Simulation summary

Ba3Ga5Si in P-6m2 by r2SCAN meta-GGA -> density ρ 5.16 g/cm^3, energy relative to competing phases 22 meV/atom, cohesive energy (E_coh) 3.34 eV/atom, electronic DOS g(E_F) 0.55 per eV per atom
Rb2VO3 in Cmcm by r2SCAN+U -> density ρ 3.71 g/cm^3
MnIr in I41/amd by r2SCAN meta-GGA -> volume 13.8 Å^3/atom; vs experiment: MnIr (P4/mmm): volume 13.53 Å³/atom (diffraction)
KNaAu2O4 in P2/m by r2SCAN+rVV10 -> ΔH_f -0.86 eV/atom